Benchmark for 19H-SiC (P3m1)

Volume. Experiment gives 10.34 Å³/atom (diffraction). Calculations give 10.54 Å³/atom with non-SCC DFTB (tight binding), 10.35 Å³/atom with PBEsol, 10.32 Å³/atom with r2SCAN, 11.29 Å³/atom with GFN1-xTB (tight binding), 10.26 Å³/atom with CHGNet 0.3.0+D3(BJ) (machine-learned potential), 10.24 Å³/atom with PET-MAD-S 1.6+D3(BJ) (machine-learned potential), 10.5 Å³/atom with SevenNet-0 (machine-learned potential), 10.49 Å³/atom with PET-OMat-S (machine-learned potential), 10.36 Å³/atom with PET-OMAD-S (machine-learned potential), 10.35 Å³/atom with MEAM (force field), 10.3 Å³/atom with Vashishta (force field), 10.27 Å³/atom with PET-OMat-S+D3(BJ) (machine-learned potential), 10.5 Å³/atom with PBE and 9.799 Å³/atom with Tersoff (force field).

Lattice constant c. Experiment gives 47.75 Å (α, 19-layer), 47.85 Å (19H) and 47.849 Å (diffraction). Calculations give 47.84 Å with r2SCAN, 47.87 Å with PBEsol and 48.1 Å with PBE.

Lattice constant a. In the lab it is 3.073 Å (α, 19-layer), 3.08 Å (19H) and 3.079 Å (19H). Calculations give 3.077 Å with r2SCAN, 3.08 Å with PBEsol and 3.094 Å with PBE.